Simulation summary

Task: estimate the GFN1-xTB (tight binding) result for SiSn (F-43m) (remark: without LO-TO splitting).
Answer: top zone-centre optical mode 359 cm-1

Q: What does DFT-PBE give for ZnMgO2 (P3m1) (+3.6% axial strain in the [0001] direction) (remark: without LO-TO splitting)?
A: The top zone-centre optical mode is 507 cm-1.

Measurements on CdAl2S4 (I-4) find a highest zone-centre phonon of 449 cm⁻¹ (single crystal, Raman scattering).
Q: What does DFT-PBEsol give for spinel CdAl2S4 (Fd-3m) (remark: without LO-TO splitting)?
A: The top zone-centre optical mode is 432 cm-1.

Task: estimate the PET-MAD-S 1.6 (machine-learned potential) result for HgK2SiSe4 (I-4) (remark: without LO-TO splitting).
Answer: top zone-centre optical mode 406 cm-1

Task: estimate the DFT-PBEsol result for Y2InN3 (P-3m1) (remark: without LO-TO splitting).
Answer: top zone-centre optical mode 560 cm-1

Q: What does DFT-PBEsol give for Mg4SeTe3 (P-4m2) (biaxially strained by +1.5% in the (100) plane) (remark: without LO-TO splitting)?
A: The top zone-centre optical mode is 288 cm-1.

Q: What does MACE-MPA-0 (machine-learned potential) give for Ir2MoWO8 (Pmmm) (remark: doubtful: it relaxed to a cell whose proportions differ from the given one's by over 8%; without LO-TO splitting)?
A: The top zone-centre optical mode is 555 cm-1.

Task: estimate the DFT-PBEsol result for delta-SnAu (+1% axial strain in the [11-20] direction) (remark: without LO-TO splitting).
Answer: top zone-centre optical mode 162 cm-1

Task: estimate the non-SCC DFTB+LJ (tight binding) result for a sheet of C (uniaxial strain ε_yy = +2%, y in-plane and ⊥ shortest lattice vector) (remark: doubtful: the k-mesh, or the interpolation on it, may be too coarse; without LO-TO splitting).
Answer: top zone-centre optical mode 1708 cm-1

Q: What does PET-OMat-S (machine-learned potential) give for Co2RuMnGe2 (P-3m1) (remark: without LO-TO splitting)?
A: The top zone-centre optical mode is 258 cm-1.

Task: estimate the PET-OMat-S (machine-learned potential) result for Al2GaPAs2 (Cm) (remark: without LO-TO splitting).
Answer: top zone-centre optical mode 407 cm-1

Q: What does PET-OMAD-S (machine-learned potential) give for Cd3Au2Ni3 (Pmmm) (biaxially strained by +0.8% in the (001) plane) (remark: without LO-TO splitting)?
A: The top zone-centre optical mode is 204 cm-1.